Calculated properties

With DFT-PBE, we obtain for BiPb2TaO6 in Fm-3m an energy of formation of -1.59 eV/atom.
With DFT-PBEsol, we obtain for ordered Al0.75Ga0.25P in P-43m (uniaxial strain ∥ [001]: +1.5%, transverse dimensions constant) an energy relative to the unstrained cell of 1.845 meV/atom and a uniaxial stress, positive in tension of 1.920 GPa.
Calculations on Li2TaAsO6 in R-3 with PET-OMat-S (machine-learned potential) yield a shear modulus (Hill average) of 112.4 GPa, a Young's modulus (Hill average) of 273.6 GPa, an elastic constant C11 of 293.2 GPa, an elastic constant C12 of 52.64 GPa, an elastic constant C13 of 115.4 GPa and an elastic constant C33 of 305.0 GPa.
Calculations on Al3 As2 Ga3 Sb4 in Cm ((100) plane strained biaxially by -2.4%) with HSE06@PBE yield a calculated smallest direct gap of 0.755 eV.
Calculations on cubic perovskite BaNbO3 with DFT-PBE yield a density of states within about 0.2 eV of the Fermi level of 0.260 states/eV per atom.
With DFT-r2SCAN, we obtain for A15 Mo3Si in Pm-3n a lowest optical phonon at the zone centre (negative if imaginary) of 147.4 cm⁻¹.
With PBE+rVV10L, we obtain for titanium monosilicide in Cmmm a calculated band gap of 0.00 eV. As measured, TiSi (Pnma) has a band gap of 0 eV (metallic, no gap).
With PET-OMat-S+D3(BJ) (machine-learned potential), we obtain for Cu1 In5 S4 Se4 in Cmm2 a bulk modulus of 35 GPa.
With DFT-PBEsol, we obtain for Ge2 N4 Si1 in Cc ((001) plane strained biaxially by +0.75%) a calculated band gap of 2.44 eV.
With PET-OMAD-S (machine-learned potential), we obtain for Mg1 O2 Pb1 in Amm2 a volume of 14.2 Å³/atom.
With DFT-PBEsol, we obtain for BAsO4 in I-4 (on the lattice of BPO4) a mean distance to the nearest neighbour of 1.506 Å and a mean distance from the As site to its 4 nearest neighbours of 1.706 Å.
Calculations on Al2 C2 Nb1 Ti3 in P3m1 with DFT (LDA) yield a calculated band gap of 0.00 eV.
Calculations on OI-hafnium(IV) oxide with DFT-PBEsol yield a volume of 11.3 Å³/atom. Experiment gives HfO2 (Pbca) a volume of 11.04 Å³/atom (diffraction).
With DFT-PBEsol, we obtain for BT2 in C2 a volume of 12.6 Å³/atom. Measurements on BaTi2O5 (C2) find a volume of 12.70 Å³/atom (293 K, diffraction).
With PBE+D3(BJ), we obtain for Nb1 Re1 S4 in P-6m2 an elastic constant C12 of 63.24 GPa, an elastic constant C13 of -7.69 GPa, an elastic constant C33 of 77.63 GPa, an elastic constant C44 of 16.33 GPa and a Poisson's ratio (Hill average) of 0.235.
Calculations on Cd2GeSiN4 in Pc with SevenNet-0 (machine-learned potential) yield a volume of 12.9 Å³/atom.
With PET-OMat-S (machine-learned potential), we obtain for Mg3 Sc1 in Pm-3m (fixed ScIn3 cell) a shear modulus (Hill average) of 16.43 GPa, a Young's modulus (Hill average) of 43.41 GPa, an elastic constant C11 of 45.21 GPa, an elastic constant C12 of 37.96 GPa, an elastic constant C44 of 39.11 GPa and a Poisson's ratio (Hill average) of 0.321.
With PBE+D3, we obtain for an isolated sheet of Ga2 Sb4 Se6 Te3 (both in-plane lattice constants changed by +2%) a calculated smallest direct gap of 0.627 eV.
With PET-MAD-S 1.6 (machine-learned potential), we obtain for Ag1 Al1 in C2/m ((100) plane strained biaxially by -0.5%) a volume of 16.4 Å³/atom. When unstrained Ag1 Al1 (R-3m) is measured, the volume is 17.18 Å³/atom (diffraction).
Calculations on ordered Hf0.5Ti0.5SiO4 in Pm ((001) plane strained biaxially by -3%, remaining dimensions unchanged) with DFT-PBE yield a mean distance to the nearest neighbour of 1.831 Å, a shortest distance from Ti to its first shell of neighbours of 1.894 Å and a longest distance from Ti to its first shell of neighbours of 1.981 Å.
Calculations on N5 Ta4 V1 in P-6m2 ((0001) plane strained biaxially by -0.8%) with MACE-MPA-0 (machine-learned potential) yield an energy relative to the unstrained cell of 3.004 meV/atom and a mean in-plane stress, positive in tension of -5.746 GPa.
With DFT-PBEsol, we obtain for ordered Ga0.5Al0.5N in P3m1 ((0001) plane strained biaxially by -0.8%) a calculated band gap of 2.60 eV.
Calculations on ZrTiS4 in P-3m1 (+1.8% shear strain between [0001] and [1-100]) with PBE+D3(BJ) yield an energy relative to the unstrained cell of 0.320 meV/atom and a shear stress of 0.275 GPa.
Calculations on Cs2SiF6 in Fm-3m with HSE06@PBE yield a calculated smallest direct gap of 9.494 eV.
Calculations on metatelluric acid in P212121 with r²SCAN+D3(BJ) yield a volume of 11.0 Å³/atom.
Calculations on AlB2N2P in Cm with DFT (LDA) yield a calculated band gap of 1.18 eV.
Calculations on t-zirconium(IV) oxide ((001) plane strained biaxially by -1.2%) with DFT-PBE yield a strain normal to the (001) plane of 0.538 %.
Calculations on Al1 As2 Ga2 P1 in Cm ((001) plane strained biaxially by +2%) with DFT-PBEsol yield a hole mass (harmonic mean over directions) of 0.152 m_e, an energy relative to the unstrained cell of 7.131 meV/atom and a mean in-plane stress, positive in tension of 2.631 GPa.
Calculations on Bi2 Cd1 Ti1 in R3m (fixed CdTiSb2 cell) with DFT-HSE06 yield a calculated smallest direct gap of 0.638 eV.
Calculations on ordered Cd0.5Hg0.5Te in P3m1 with Stillinger-Weber (force field) yield a volume of 33.8 Å³/atom.
Calculations on ordered Mg0.5Hg0.25Zn0.25O in P4mm with MACE-MPA-0 (machine-learned potential) yield a lowest optical phonon at the zone centre (negative if imaginary) of 48.33 cm⁻¹.
Calculations on InScMn2O6 in P-3m1 (spins ferromagnetic) with DFT-PBE yield a density of states within about 0.2 eV of the Fermi level of 0.152 states/eV per atom, a spin polarisation near the Fermi level of 17.10 % and a largest spin moment on one atom of 3.825 μB.